Calculations on C6Br6 (P21/c, no. 14) (using the C6I6 cell parameters) with GW (G₀W₀@r2SCAN) yield a calculated lowest direct bandgap of 5.320 eV.
Calculations on SiO2 (Cc, no. 9) (under +4.5% shear between [010] and [001]) with DD-RSH-CAM yield a calculated lowest direct bandgap of 10.87 eV. When unstrained SiO2 (P42/mnm) is measured, the optical gap is 8.75 eV (single crystal, 290 K, optical absorption threshold).
With DFT-HSE06, we obtain for brownmillerite Sr2In2O5 (+1.6% biaxial strain in (100), no Poisson relaxation) a calculated lowest direct bandgap of 2.253 eV.
Calculations on MoO3 (Cmcm, no. 63) (ε_biax = -0.8% in the (100) plane) with rev-vdW-DF2 (remark: doubtful: the gap is so narrow that the bands may be crossed or inverted) yield a calculated lowest direct bandgap of 0.893 eV. In experiments on MoO3 (orthorhombic alpha-MoO3, Pnma), the smallest direct gap is 3.2 eV (nanostructure, diffuse reflectance spectroscopy).
Calculations on ScInSe3 (R3m, no. 160) with rev-vdW-DF2 yield a calculated lowest direct bandgap of 0.892 eV.
Calculations on SrCaTiO4 (Cmcm) with PBEsol+U yield a calculated lowest direct bandgap of 2.331 eV.
Calculations on Mg3Cd2ZnSe6 (P3m1, no. 156) (using the Mg3Cd2ZnS6 cell parameters) with M06-SX yield a calculated lowest direct bandgap of 2.669 eV.
With HSE06+D3(BJ), we obtain for C6H6F8O6 (C2/c, no. 15) (under 3 GPa pressure) (remark: doubtful: the cell may not be fully relaxed) a calculated lowest direct bandgap of 6.590 eV.
Calculations on La2Te2S (R-3m, no. 166) with r2SCAN+D4 yield a calculated lowest direct bandgap of 1.533 eV.
With vdW-DF3-opt1, we obtain for SnMg5Se4Te2 (P3m1, no. 156) a calculated lowest direct bandgap of 1.480 eV.
Calculations on YScAl2N4 (R3m) with SCAN yield a calculated lowest direct bandgap of 1.552 eV.
With DFT-HSE06, we obtain for Cs2HfClBr5 (I4mm, no. 107) (using the Cs2TiClBr5 cell parameters) a calculated lowest direct bandgap of 4.373 eV.
Calculations on BaAg2SiS3Se (Cmm2, no. 35) with DD-RSH-CAM yield a calculated lowest direct bandgap of 2.385 eV.
With RS-DDH, we obtain for Li2TaNbO6 (R3, no. 146) a calculated lowest direct bandgap of 5.576 eV.
Calculations on Li3TaO4 (Pmn21, no. 31) (under 2.5 GPa pressure) with DFT-HSE06 yield a calculated lowest direct bandgap of 5.710 eV. In experiments on Li3TaO4 (alloy, Fm-3m) at ambient pressure, the smallest direct gap is 4.95 eV (diffuse reflectance).
Calculations on Zn4Sn3SiP8 (C2, no. 5) (ε_biax = +2.4% in the (001) plane) with DFT-HSE06 yield a calculated lowest direct bandgap of 1.686 eV, a strain energy of 12.13 meV/atom and a direction-averaged in-plane stress σ_ip (positive for tension) of 3.715 GPa.
Calculations on Hg3BeS2Se2 (Cmm2) with DFT-PBEsol (remark: doubtful: the gap is so narrow that the bands may be crossed or inverted) yield a calculated lowest direct bandgap of 0.297 eV.
Calculations on Mg6NAsBi2 (Fm-3m, no. 225) with DFT-HSE06 yield a calculated lowest direct bandgap of 0.772 eV.
Calculations on ordered Cs0.75Na0.25Se (Immm, no. 71) (using the Cs3NaTe4 cell parameters) with B1WC yield a calculated lowest direct bandgap of 1.917 eV.
With GW (G₀W₀@r2SCAN), we obtain for Cs2SiF6 (Fm-3m, no. 225) (using the Cs2GeF6 cell parameters) a calculated lowest direct bandgap of 11.03 eV.
With B3LYP, we obtain for Xe (Fm-3m, no. 225) a calculated lowest direct bandgap of 7.618 eV. When Xe (solid, Fm-3m) is measured, the band gap is 9.33 eV.
Calculations on KInI3 (R-3, no. 148) with DD-PBE0 yield a calculated lowest direct bandgap of 1.814 eV.
With DFT-HSE06, we obtain for AuBGeS4 (I-4) (on the lattice of AgBGeS4) a calculated lowest direct bandgap of 2.392 eV and a directionally averaged hole effective mass (harmonic mean) of 1.567 m_0.
With DFT-PBEsol, we obtain for a sheet of K2O a calculated lowest direct bandgap of 0.839 eV.
With DD-r2SCANH, we obtain for Ba2CN2Cl2 (C2/m) a calculated lowest direct bandgap of 6.788 eV.
With DFT-PBEsol, we obtain for KHBr2 (R-3m) a calculated lowest direct bandgap of 4.618 eV.
With GW (G₀W₀@r2SCAN), we obtain for In2Ga3P4As (Cm, no. 8) (under 2 GPa pressure) a calculated lowest direct bandgap of 1.926 eV.
With HSE06+D3, we obtain for C18H10Cl2O2S2 (P-1, no. 2) (under 4 GPa pressure) a calculated lowest direct bandgap of 1.878 eV. As measured, C18H10Cl2O2S2 (P-1) at ambient pressure has an optical gap of 2.08 eV (295 K, optical spectroscopy).
With DFT-HSE06, we obtain for Mg3V2O8 (R-3m, no. 166) a calculated lowest direct bandgap of 4.908 eV. In the lab, Mg3V2O8 (Cmce) shows an optical gap of 3.85 eV (fundamental absorption boundary, optical absorption).
Calculations on AgGaTe2 (P-4m2) with r2SCAN0 yield a calculated lowest direct bandgap of 1.429 eV. When AgGaTe2 (chalcopyrite, I-42d) is measured, the band gap is 1.32 eV (300 K).
Calculations on 1T-HfSe2 (P-3m1) (+3% uniaxial strain along [0001]) with MN12-SX yield a calculated lowest direct bandgap of 2.294 eV and a directionally averaged hole effective mass (harmonic mean) of 0.295 m_0. As measured, unstrained HfSe2 (1T, P-3m1) has a smallest direct gap of 2.02 eV (reflectivity).
With revTPSS, we obtain for RbBeP (P63/mmc, no. 194) a calculated lowest direct bandgap of 1.039 eV.